Computed values

MoRu2IrO8 (Pm); r2SCAN; net magnetization 0.09 μB per atom
L10 CoNi; PBEsol; formation enthalpy 0.01 eV per atom
PtSi, (010) film, about 7 Å thick, with Ti for the outermost Pt; PBEsol; theoretical band gap 0.00 eV
ScCu2InO4 (P-3m1), (11-20) surface, 8.1 Å film; HSE06; electron affinity 3.21 eV
(11-20)-oriented PbGeCSi surface (R3m), thickness t = 7.7 Å; PBEsol (remark: doubtful: it includes the strain energy of another functional's geometry); surface formation energy 0.89 J/m^2
(11-20)-oriented wurtzite BeO surface (P6_3mc), thickness t = 5.4 Å; PBEsol; electron affinity 1.46 eV; vs expt.: BeO (P63mc): electron affinity 1.5 eV
InGa5Te6 (Cm), atomically thin sheet, 1L; r²SCAN+D3(BJ); avg. NN distance r_NN 2.576 Å; vertical height h between the lowest and highest atoms 5.562 Å; cell parameter a 4.119 Å; lattice constant b 23.67 Å
(001)-oriented FeSiO3 surface (C2/c), thickness t = 7.5 Å; LDA; largest atomic spin magnetic moment 3.756 Bohr magnetons
(110)-oriented Li2RhGa surface (F-43m), thickness t = 4.2 Å; r2SCAN (remark: doubtful: it includes the strain energy of another functional's geometry); surface formation energy 0.94 J/m^2
SnGeSi10 (Pm); GFN1-xTB (tight binding); volume per atom 22.8 Å^3/atom
InGaZnO4 (R3m); r2SCAN; formation enthalpy -1.88 eV per atom
(001)-oriented TiGeSi surface (C2/c), thickness t = 10.8 Å; r2SCAN (remark: doubtful: it includes the strain energy of another functional's geometry); surface formation energy 1.77 J/m^2
In2GaSe3 (Cm), atomically thin sheet, 1L; PBE+D3(BJ); energy of cleavage 0.30 J/m^2
SnCuO2 (P4mm); PBE+D3(BJ); cell parameter a 3.859 Å; lattice parameter c 4.044 Å; mass density 5.910 g cm⁻³; avg. NN distance r_NN 2.035 Å; mean spacing of neighbouring layers 4.043 Å
Li4Ag2PbBi (R3m); PBE+D3(BJ) (remark: doubtful: it includes the strain energy of another functional's geometry); formation enthalpy -0.34 eV per atom
SnSi (I-4m2), (100) surface, 13.4 Å film; PBE; avg. NN distance r_NN 2.754 Å; z_max − z_min of the slab's atomic positions 10.92 Å; shortest interatomic distance 2.727 Å
Ru4Co3 (R-3m); r2SCAN; net magnetization 1.03 μB per atom
chalcopyrite MgSiAs2; r2SCAN; theoretical band gap 1.47 eV; vs expt.: band gap 1.83 eV
MnP-type PdSi (Pnma), (010) surface, 8.6 Å film; r2SCAN (remark: doubtful: it includes the strain energy of another functional's geometry); surface formation energy 1.49 J/m^2
Ga5AlAs6 (P3m1), neutral Ga vacancy (site 2 of 5), simulation box of 36 atoms; LDA (remark: doubtful: the moment doesn't fit the electron count, so bands are partly filled on this k-mesh); theoretical energy gap between occupied and unoccupied states 0.000 eV
W2CoIr3 (R-3m); PET-OMat-S (machine-learned potential) (remark: not the ground state); VRH shear modulus G 162.9 GPa; Young's modulus (Voigt–Reuss–Hill average) 412.5 GPa; highest Γ-point phonon frequency of the simulation cell 363.9 cm⁻¹; Poisson's ratio (Voigt–Reuss–Hill average) 0.266; longitudinal acoustic velocity (polycrystalline average) 5.208 km s⁻¹; transverse wave speed c_T in a polycrystalline solid 2.941 km s⁻¹
(110)-oriented V5S4 surface (I4/m), thickness t = 12.5 Å; r2SCAN; DOS near E_F (about ±0.2 eV) 0.828 states/eV per atom
InGaO3 (Cm); PBEsol; volume per atom 12.0 Å^3/atom; vs expt.: InGaO3 (P63/mmc): volume 11.42 Å³/atom (diffraction)
ordered Sc0.75Al0.25N (Pm-3m); LDA; Debye temperature from elastic constants 958.9 K
CoNi3Si8 (Cmmm), neutral Ni vacancy (site 1 of 2), simulation box of 24 atoms; PBEsol; DOS near E_F (about ±0.4 eV) 0.291 states/eV per atom
(100)-oriented HfSnO4 surface (Cmmm), thickness t = 13.7 Å; HSE06@PBE; electron affinity 5.76 eV
ordered Ge1.5Si1.5N4 (P31c), neutral Si vacancy, simulation box of 28 atoms; LDA (remark: doubtful: the moment doesn't fit the electron count, so bands are partly filled on this k-mesh); total magnetic moment per cell 1.639 Bohr magnetons; largest atomic spin magnetic moment 0.581 Bohr magnetons
ZrCl3 (P63/mcm), neutral Zr vacancy, 24-atom cell, Zr-rich; PBE+D3(BJ); defect formation enthalpy ΔH_f 1.08 eV
SrAl4, (100) film, about 9 Å thick, with Ba for the outermost Sr; RPBE; electron work function 3.36 eV
3C-SiC (F-43m); PBEsol+D3 (remark: doubtful: it includes the strain energy of another functional's geometry); formation enthalpy -0.26 eV per atom; vs expt.: formation enthalpy -62.7 kJ/mol, or -0.325 eV/atom (3C, 298 K)
TiSn2S3Se3 (R3), atomically thin sheet, N = 3 layers; PBE+D3(BJ); energy of cleavage 0.39 J/m^2
GaAlNAs (R3m); r2SCAN; DOS near E_F (about ±0.4 eV) 0.128 states/eV per atom